Computed values

- NaTl-type lithium aluminide, (001) in-plane biaxial strain of +1.5%: revPBE lowest zone-center optical phonon frequency (negative if imaginary) 260.0 cm^-1
- rutile germanium dioxide (space group No. 136), P = 15 GPa: PBE lowest zone-center optical phonon frequency (negative if imaginary) 119.9 cm^-1, average high-frequency dielectric constant 4.281, directionally averaged long-wavelength refractive index 2.069, optical anisotropy Δn (n$_{e}$ − n$_{o}$) 0.079 [expt.: GeO2 (P42/mnm) at ambient pressure: electronic permittivity = 4.4 (along c); GeO2 (crystalline, 6-coordinated Ge, P42/mnm) at ambient pressure: refractive index = 2.016 (at 589 nm, mean over crystal directions if anisotropic); GeO2 (hexagonal, P3121) at ambient pressure: size of the birefringence = 0.04]
- Cd4Te3Se (space group P-43m), +1.5% biaxial strain in the (111) plane: PET-OMAD-S (machine-learned potential) ΔE vs. the undeformed cell 3.269 meV/atom, avg. in-plane stress (+ = tension) 1.068 GPa
- hcp platinum (space group No. 194): PET-OMAD-S (machine-learned potential) V/N 15 Å3/atom [expt.: Pt (Fm-3m): volume = 15.09 Å³/atom (diffraction)]
- triclinic Li$_{4}$TeO$_{5}$ (space group No. 2), (010) biaxial strain, ε$_{∥}$ = -4.5%, ε$_{⊥}$ = 0: PBEsol hole eff. mass (directional harmonic avg.) 1.814 m₀, ΔE vs. the undeformed cell 30.89 meV/atom, avg. in-plane stress (+ = tension) -12.73 GPa
- rhombohedral ordered In$_{1.5}$Ga$_{0.5}$Se$_{3}$ (space group No. 146): SCAN calculated band gap E$_{g}$ 0.0 eV
- Co3SeSn2S (space group R3m): PBEsol average DOS within approximately ±0.2 eV of the Fermi level 0.522 states/eV per atom, spin polarisation in the vicinity of the Fermi level 35.35 %, largest atomic spin magnetic moment 0.303 μ_B
- monoclinic Ni$_{5}$Pt (space group No. 10), +1.5% axial strain in the [010] direction: MEAM (force field) V/N 12 Å3/atom